First-principles data

ScIrCoGa intermetallic (space group F-43m) by DFT (PBEsol) → elastic Debye temperature 390.7 K
LiSrN (lithium strontium nitride) (space group P4_2/mmc) by evGW0@r2SCAN → theoretical smallest direct gap 1.604 eV
Cd2Si2PSb2As (space group C2) by hybrid DFT (HSE06) → formation energy -0.08 eV/atom
SC16 gallium(III) arsenide (space group Pa-3), biaxially strained by +0.75% in the (111) plane by DFT (PBEsol) (remark: without LO-TO splitting) → highest zone-center phonon frequency 245 cm-1; vs experimental value: unstrained GaAs (F-43m): highest zone-centre phonon 269 cm⁻¹ (far-infrared ellipsometry)
MgScPt intermetallic (space group Cmcm), biaxially strained by -1.5% in the (001) plane by DFT (PBEsol) (remark: without LO-TO splitting) → highest zone-center phonon frequency 376 cm-1
zinc-blende SrO (space group F-43m) by DFT (PBEsol) (remark: doubtful: two programs disagree under PBEsol) → volume 21.4 Å³/atom; vs experimental value: SrO (Fm-3m): volume 17.19 Å³/atom (298 K, diffraction)
Ta2Co intermetallic (space group I4/mcm) by hybrid DFT (HSE06) (remark: without LO-TO splitting) → highest zone-center phonon frequency 329 cm-1
Sc2InYN4 (scandium indium yttrium nitride) (space group Cm) by DFT (PBEsol) → formation energy -1.44 eV/atom
AuCuGa2Te4 (space group I-42m) by PET-OMAD-S+D3(BJ) (machine-learned potential) → formation energy -0.09 eV/atom
Sb2Se2Te (space group R3m) by optB86b-vdW → volume 28.8 Å³/atom; vs experimental value: volume 28.79 Å³/atom (diffraction)
Sr3AgPd2Zn3Ga3 (space group Cm) by hybrid DFT (HSE06) → volume 23.7 Å³/atom
BaCrNiAs2 (barium chromium nickel arsenide) (space group I-4m2), under 16 GPa by DFT (PBEsol) → lowest optical phonon at the zone centre (negative if imaginary) 132.7 cm⁻¹
Mg2ZnSn3O6 (magnesium zinc tin oxide) (space group Fmm2) by DFT (PBEsol) (remark: doubtful) → hole mass (harmonic mean over directions) 0.798 m_e
Ra2SrHf2O7 (space group I4/mmm) by DFT (r2SCAN) → volume 16.1 Å³/atom
Al2SbAs (space group P4/mmm), +2.4% uniaxial strain along [110] by DFT (r2SCAN) (remark: doubtful) → energy relative to the unstrained cell 3.709 meV/atom
Ag2AlBO4 (space group I-4) by DFT (LDA) → mean electron effective mass 0.39 m_e